Simulation summary

r²SCAN+rVV10 predicts that MgGeSb2 (space group I-42d) has a net magnetic moment μ of 0.00 Bohr magnetons per atom.
r²SCAN gives Sc2SbS (space group P63/mmc) a net magnetic moment μ of 0.00 Bohr magnetons per atom.
r²SCAN predicts that Sn₂Te₃ (space group Pnma) has a net magnetic moment μ of 0.00 Bohr magnetons per atom.
r²SCAN+U predicts that Rb2MoO4 (space group Pnma) has a net magnetic moment μ of 0.00 Bohr magnetons per atom.
r²SCAN predicts that InSn₂Te₃ (space group P-3m1) has a net magnetic moment μ of 0.00 Bohr magnetons per atom.
r²SCAN gives pentaniobium trisilicide (space group I4/mcm) a net magnetic moment μ of 0.00 Bohr magnetons per atom.
r²SCAN gives barium manganese niobate (space group P-3m1) a net magnetic moment μ of 0.00 Bohr magnetons per atom. Experiment gives it a saturation moment per atom of 0.3267 μB (polycrystal, in a saturating field, 1.5 K, dc magnetization up to 35 T).
HSEsol predicts that Ag₂HgSnTeS₃ (space group P1) has a net magnetic moment μ of 0.00 Bohr magnetons per atom.
r²SCAN gives Li₂Ni₁₂Si₇ (space group P-6) a net magnetic moment μ of 0.00 Bohr magnetons per atom.
rev-vdW-DF2 gives AuSe₄S₂Br₂ (space group P-1) a net magnetic moment μ of 0.00 Bohr magnetons per atom.
r²SCAN gives Gd3YO6 (space group Ia-3) a net magnetic moment μ of 0.00 Bohr magnetons per atom.
r²SCANh gives La₃Ga₃Al₂SnO₁₄ (space group P321) a net magnetic moment μ of 0.00 Bohr magnetons per atom.
HSE gives rhombohedral Lu6MoO12 (space group R-3) a net magnetic moment μ of 0.00 Bohr magnetons per atom.
r²SCAN predicts that Li2BaGeTe4 (space group I-42m) has a net magnetic moment μ of 0.00 Bohr magnetons per atom.
r²SCAN+rVV10 predicts that CsKSe₃ (space group Cmc2₁) has a net magnetic moment μ of 0.00 Bohr magnetons per atom.
r²SCAN predicts that Ca₃MgTe₄ (space group R-3m) has a net magnetic moment μ of 0.00 Bohr magnetons per atom.